DFT-LDA run on Ni3Pd3Si2P in P-62m finished: crystallographic density Dx = 9.02 g/cm3, electronic density of states at the Fermi level N(EF) = 0.20 per eV per atom
GGA-PBEsol run on Ag₂Ba in Imma finished: calculated bandgap = 0.00 eV
GGA-PBEsol run on PdRh₃Ba₂H in R3m finished: ωln = 11.8 meV, London penetration depth λL in the clean limit = 79 nm, superconducting coherence length in the clean limit = 1737 nm, λep⟨(ħω)²⟩ = 194 meV²
r2SCAN+rVV10 run on BeZrSi in P6₃/mmc finished: crystallographic density Dx = 4.91 g/cm3, decomposition energy (negative if stable) = -104 meV atom⁻¹, cohesive energy Ec = 5.69 eV atom⁻¹, electronic density of states at the Fermi level N(EF) = 0.14 per eV per atom [measured: density = 4.95 g/cm³ (filled NiAs type, X-ray diffraction)]
r2SCAN+rVV10 run on BiCs₂Cl₃F₂ in Cmcm (remark: without LO-TO splitting) finished: highest optical phonon frequency at Γ = 389 cm^-1
r2SCAN+rVV10 run on InSe (indium monoselenide) in Pnnm finished: crystallographic density Dx = 6.12 g/cm3, decomposition energy (negative if stable) = 16 meV atom⁻¹, cohesive energy Ec = 3.31 eV atom⁻¹ [measured: InSe (phase not stated): density = 5.55 g/cm³]
r2SCAN+rVV10 run on TaMg₅O₃N₃ in P31m finished: heat of formation = -2.06 eV atom⁻¹
r2SCAN meta-GGA run on LaB₂C₄ in Pm finished: crystallographic density Dx = 4.33 g/cm3, cohesive energy Ec = 6.98 eV atom⁻¹, electronic density of states at the Fermi level N(EF) = 0.123 per eV per atom
PBEsol, fully quasi-harmonic run on RbErO2 in R-3m finished: full-QHA αV/3 at 300 K (PBEsol) = 14.1 ppm/°C
HSE06 hybrid DFT run on Ga₂Mg₂CaN₄ in Cm finished: calculated bandgap = 2.87 eV
r2SCAN meta-GGA run on cryolite (sodium hexafluoroaluminate) finished: mean atomic volume = 11.5 Å³ per atom [measured: volume = 11.75 Å³/atom (diffraction)]
r2SCAN meta-GGA run on orthorhombic niobium oxyphosphate in Pnma finished: heat of formation = -2.69 eV atom⁻¹
r2SCAN meta-GGA run on BiGaPt₅ in P4/mmm finished: crystallographic density Dx = 17.43 g/cm3, decomposition energy (negative if stable) = 110 meV atom⁻¹, cohesive energy Ec = 5.03 eV atom⁻¹, electronic density of states at the Fermi level N(EF) = 0.15 per eV per atom
PBEsol, from the optical spectrum run on Heusler GaPd₂Li, wavelength: 633, thickness: 10 finished: plasma frequency of the Drude term = 6.81 eV
GGA-PBEsol run on PbCuSr in P6₃/mmc finished: heat of formation = -0.24 eV atom⁻¹
isotropic Eliashberg theory in PBEsol run on Li₂As in Fm-3m finished: superconducting transition temperature from isotropic Eliashberg theory = 5.0 K